Simulation summary

Calculations on In<sub>2</sub>BAlSbAs<sub>3</sub> [Cm, no. 8] with MACE-MPA-0 (machine-learned potential) (remark: without LO-TO splitting) yield an ω<sub>max</sub>(Γ) of 439 cm^-1. Calculations on Ga<sub>5</sub>P<sub>4</sub>As [Imm2, no. 44] with optB88-vdW yield a reciprocal of the direction-averaged inverse hole effective mass of 0.164 m_e. With SevenNet-0 (machine-learned potential), we obtain for PbFBr [P4/nmm, no. 129] a volume per atom of 23.8 Å^3/atom. Experimentally, it has a volume of 22.10 Å³/atom (diffraction). With PBE, we obtain for NiZnSn<sub>4</sub> [I4/mcm, no. 140] a formation enthalpy of 0.00 eV/atom. Calculations on CuPt-ordered Ga<sub>2</sub>AsSb with PET-OMat-S (machine-learned potential) yield a volume per atom of 26.9 Å^3/atom. With r2SCAN, we obtain for KAlHf<sub>2</sub>O<sub>6</sub> [P4/mmm, no. 123] a mass per unit volume of 6.593 g/cm^3, a mean distance to the closest neighbouring atom of 2.151 Å, an a of 4.035 Å, a cell parameter along the c axis of 8.031 Å and an average Al-site bond length (12 nearest neighbors) of 2.667 Å. With PET-OMat-S (machine-learned potential), we obtain for FeMnPtNi [Pmmm] (remark: not the ground state) a volume per atom of 12.9 Å^3/atom. With PBE+U, we obtain for CoNbF<sub>6</sub> [P4<sub>2</sub>/mcm, no. 132] a formation enthalpy of -2.84 eV/atom. Calculations on Ge2SbAsTe5 [P3m1] with rev-vdW-DF2 yield a volume per atom of 28.8 Å^3/atom. Calculations on NiBi<sub>2</sub>SnO<sub>6</sub> [R3, no. 146] with PBEsol yield a conduction-band effective mass of 1.14 m_e. With PBEsol, we obtain for ScRh<sub>6</sub>C<sub>2</sub>Se<sub>2</sub> [Pm, no. 6] (under biaxial strain of +2% in the (010) plane) a volume per atom of 14.2 Å^3/atom. Calculations on beta-GaS [P63/mmc] (-1.5% biaxial strain in the (0001) plane) with PBE+D3(BJ) yield an energy difference ΔE with respect to the unstrained lattice of 4.226 meV/atom and a mean biaxial stress (tension positive) of -2.150 GPa.